C₅GeSi₅Sn [Cm] by MACE-MPA-0 (machine-learned potential) → lowest optical phonon at the zone centre (negative if imaginary) 106.3 cm⁻¹
LiMg₂Pt [Fm-3m] by PET-OMAD-S (machine-learned potential) (remark: without LO-TO splitting) → highest zone-center phonon frequency 358 cm⁻¹
Nb2O5 [Cmmm], -0.8% uniaxial strain along [100] by SevenNet-0 (machine-learned potential) → energy relative to the unstrained cell 0.548 meV/atom, uniaxial stress, positive in tension -1.502 GPa
BiSbTe₃, atomically thin sheet, -0.5% biaxial strain in its plane by PBEsol → lowest optical phonon at the zone centre (negative if imaginary) 43.19 cm⁻¹
MnS [P63/mmc] by revPBE (remark: not the ground state; doubtful: it relaxed to a cell whose proportions differ from the given one's by over 8%) → net magnetic moment 2.25 μB per atom
titanium monofluoride [Fm-3m], at 10 GPa by LDA → lattice constant a 4.360 Å, density 5.359 g/cm³, mean distance to the nearest neighbour 2.180 Å
AlC₆Ta₅ [P-3m1] by r2SCAN → density of states within about 0.4 eV of the Fermi level 0.262 states/eV per atom
CSi₉ [Imm2], +2.25% shear strain between [001] and [010] by PBEsol → density of states within about 0.2 eV of the Fermi level 0.041 states/eV per atom, energy relative to the unstrained cell 2.336 meV/atom, shear stress 1.880 GPa
IrRuCl6, sheet, +2% uniaxial strain along a shortest lattice vector by PW91 → work function 5.73 eV
anti-CdI2-type tantalum hemicarbide by PBEsol → density of states within about 0.2 eV of the Fermi level 0.236 states/eV per atom, mean Fermi velocity 4.384 10⁵ m/s
Sc₂Se₂Te, atomically thin sheet by HSEsol → ionization potential 6.10 eV
AlAsInSb [Pmm2], +1.2% biaxial strain in the (001) plane by SCAN → computed band gap 0.23 eV
Ti4S2Se3Te3 [P3m1] by r2SCAN+rVV10 → formation energy -1.05 eV per atom
Al₂GaSb₃ [P3m1], +2.4% biaxial strain in the (10-10) plane, other dimensions held by PBEsol (remark: without LO-TO splitting) → highest zone-center phonon frequency 303 cm⁻¹
Au₄Cu₃PdSn₄ [C2/m], -3.6% uniaxial strain along [001], other dimensions held by r2SCAN → mean distance to the nearest neighbour 2.679 Å, shortest distance from Cu to its first shell of neighbours 2.633 Å, longest distance from Cu to its first shell of neighbours 2.903 Å
LiCuInS3 [Imm2] by PBE → density of states within about 0.2 eV of the Fermi level 0.421 states/eV per atom
Zn4TeSe3 [P-43m] by MACE-MPA-0 (machine-learned potential) → formation energy -0.64 eV per atom
C₂GeTi₃ MAX phase by SCAN → density of states within about 0.4 eV of the Fermi level 0.306 states/eV per atom
BaCrSb2 [I4/mmm] by PBE → formation energy -0.40 eV per atom
cinnabar-type mercuric telluride by PBE+D3 → volume 30.9 Å³ per atom [expt.: HgTe (F-43m): volume 33.70 Å³/atom (diffraction)]
AlB₃N₂P₂ [Pmm2] by PET-OMAD-S (machine-learned potential) (remark: doubtful: it includes the strain energy of another functional's geometry) → formation energy -0.21 eV per atom
Si₄TiW₂Zr [Pm], +1.5% biaxial strain in the (001) plane by PBEsol → density of states within about 0.2 eV of the Fermi level 0.663 states/eV per atom
Cd₂HgSe₄Zn [P3m1] by Stillinger-Weber (force field) → shear modulus (Hill average) 26.72 GPa, Young's modulus (Hill average) 69.22 GPa, elastic constant C11 99.62 GPa, elastic constant C12 40.45 GPa, elastic constant C13 34.35 GPa, elastic constant C33 91.32 GPa
lead(II) telluride, atomically thin sheet by LDA (remark: without LO-TO splitting) → highest zone-center phonon frequency 135 cm⁻¹
CdGa2As2 [Cmmm] by PBEsol (remark: doubtful) → density of states within about 0.2 eV of the Fermi level 0.384 states/eV per atom
CFeMn₂Si [P4/mmm] by PBEsol → computed band gap 0.00 eV
C₄Ge₂Si₅Sn [P3m1] by vdW-DF-cx → density of states within about 0.4 eV of the Fermi level 0.160 states/eV per atom
Au₇Cu₁₉Fe₂ [P4mm] by PBE → formation energy -0.02 eV per atom
dihydrogen selenide [P4₂nm] by rev-vdW-DF2 → hole mass (harmonic mean over directions) 0.875 m_e
La₂O₆RuV [P4/mmm], at 7.5 GPa by LDA (remark: doubtful) → density of states within about 0.2 eV of the Fermi level 0.505 states/eV per atom, largest spin moment on one atom 0.673 μB
GeO₄Sn [Cmmm], +3% uniaxial strain along [001] by PBE → energy relative to the unstrained cell 8.201 meV/atom, uniaxial stress, positive in tension 7.561 GPa
rock-salt potassium iodide by WC → volume 43.6 Å³ per atom [expt.: volume 44.09 Å³/atom (diffraction)]